{"formula": "YCoO3", "sg": "Pnma", "xc": "r²SCAN+rVV10", "elastic shear modulus [GPa]": 109, "elastic modulus [GPa]": 282}
{"formula": "Ag1 N2 Sb1", "sg": "I-42d", "xc": "r2SCAN", "ρ_calc [g/cm^3]": 6.93, "ΔE vs. competing phases [meV/atom]": 636, "E_coh [eV atom⁻¹]": 3.12}
{"formula": "Nb3WSe8", "sg": "Cm", "case": "compare: mixture", "xc": "PBEsol", "V_PBEsol [Å^3/atom]": 20.94, "formation energy calculated with the PBEsol functional [eV atom⁻¹]": -0.812, "highest PBEsol on-site magnetic moment [Bohr magnetons]": 0.00}
{"formula": "Br8 K2 Sr3", "sg": "C2/m", "xc": "r²SCAN+U ΔSCF", "Ce³⁺ Stokes shift [eV]": 0.11}
{"formula": "Dy1 K1 S2", "sg": "R-3m", "xc": "HSE06", "remark": "4f levels left out", "calculated electronic band gap [eV]": 3.21}
{"formula": "Ag2 Ga1 Zn1", "sg": "Pmm2", "case": "(110) slab", "xc": "r2SCAN", "WF [eV]": 4.44}
{"formula": "Cd2 Se3 Zn1", "sg": "Imm2", "case": "neutral Zn monovacancy", "xc": "r2SCAN", "change in total cell magnetization due to one vacancy [Bohr magnetons]": 0.79}
{"formula": "Pr2Sn2O7", "sg": "Fd-3m", "xc": "G0W0 from r²SCAN", "remark": "4f levels left out", "calculated G₀W₀ gap [eV]": 4.99}
{"formula": "Ba1 Bi2 O6", "sg": "P-31m", "xc": "r²SCAN+rVV10", "bulk elastic modulus [GPa]": 80}
{"formula": "ordered Ta1.5Nb0.5S3", "sg": "P6322", "xc": "r2SCAN", "elastic shear modulus [GPa]": 77, "elastic modulus [GPa]": 187}
{"formula": "Ga3 Si1 Y2", "sg": "Pmm2", "xc": "r2SCAN", "elongation of the equilibrium crystal habit": 1.01, "ECS flatness": 1.05, "mean specific surface energy of the Wulff polyhedron [J m-2]": 1.077, "energy of formation for a particle 5 nanometres in size [eV atom⁻¹]": -0.583, "Wulff crystal sphericity": 0.92}
{"formula": "Ba15 Cu8 Na1 O24", "sg": "C2", "xc": "r²SCAN+U", "elastic shear modulus [GPa]": 38, "elastic modulus [GPa]": 98}
{"formula": "Hf3 N1 Sn1", "sg": "Cmcm", "case": "(001) slab", "xc": "LDA", "surface formation energy [J m-2]": 2.09}
{"formula": "KNi2In9", "sg": "P6/mmm", "xc": "r²SCAN+rVV10", "bulk elastic modulus [GPa]": 55}
{"formula": "In5SnSb3Te", "sg": "P1", "xc": "r²SCAN+rVV10", "ρ_calc [g/cm^3]": 5.59, "ΔE vs. competing phases [meV/atom]": 11, "E_coh [eV atom⁻¹]": 2.94}
{"formula": "inverse perovskite Ba3SiO", "xc": "r²SCAN+rVV10", "atomic volume [Å^3/atom]": 30.4}
{"formula": "Mn7 O12 Y1", "sg": "Im-3", "xc": "r2SCAN", "net magnetization [μ_B/atom]": 1.40}
{"formula": "hexagonal C40 TiSi2", "case": "(11-21) slab", "xc": "r2SCAN", "surface formation energy [J m-2]": 1.77}
{"formula": "MgHf2Ni9", "sg": "P4/mmm", "xc": "r2SCAN", "E_f [eV atom⁻¹]": -0.34}
{"formula": "Mo2 Nb1 O6", "sg": "P42nm", "xc": "r²SCAN+U+rVV10", "atomic volume [Å^3/atom]": 11.8}
{"formula": "Al1 Si1 Zr2", "sg": "Amm2", "case": "(001) slab", "xc": "r2SCAN", "ΔE_H* (r2SCAN) [eV]": -0.705}
{"formula": "Ca1 Mg1 Si1", "sg": "Pnma", "case": "(100) slab", "xc": "r2SCAN", "surface formation energy [J m-2]": 0.91}
{"formula": "Ca8 Mo15 O32 Se1", "sg": "P1", "xc": "r²SCAN+U", "elastic shear modulus [GPa]": 28, "elastic modulus [GPa]": 78}
{"formula": "monoclinic ZrO2", "xc": "PBE0", "calculated smallest direct band-gap energy Eg,dir [eV]": 6.09, "ρ_calc [g/cm^3]": 5.83, "ΔE vs. competing phases [meV/atom]": -355, "observed": "smallest direct gap = 5.3 eV (monoclinic, electron energy loss spectroscopy), density = 5.85 g/cm³ (baddeleyite)"}
{"formula": "Ba1 O3 Zn2", "sg": "Cmc21", "xc": "the study of doping limits (r²SCAN, against HSE06's band edges)", "lowest Fermi level attainable by p-type doping, referenced to the VBM [eV]": 0.43, "n-type pinning energy below the CBM [eV]": 0.25}
{"formula": "Ag2ZrTeO6", "sg": "R-3", "case": "start: HSE06", "xc": "GW (G0W0 from HSE06)", "calculated electronic band gap [eV]": 4.24}
{"formula": "stannite CuZn2InS4", "sg": "I-42m", "xc": "HSE06", "calculated electronic band gap [eV]": 2.09}
{"formula": "ludwigite-type Cu2GaO2(BO3)", "xc": "r2SCAN", "E_f [eV atom⁻¹]": -1.57}
{"formula": "Mo2 O8 P1", "sg": "P212121", "xc": "r²SCAN+U", "elastic shear modulus [GPa]": 66, "elastic modulus [GPa]": 148}
{"formula": "Cs1 Se3 Y1 Zn1", "sg": "Cmcm", "xc": "r²SCAN+rVV10", "net magnetization [μ_B/atom]": 0.00}
{"formula": "Ni5ZnGa2", "sg": "Cmmm", "case": "(221) surface, no spin", "xc": "r2SCAN", "surface formation energy [J m-2]": 1.75}
{"formula": "Ag1 O2 Pt1", "sg": "P2/m", "xc": "r2SCAN", "net magnetization [μ_B/atom]": 0.00}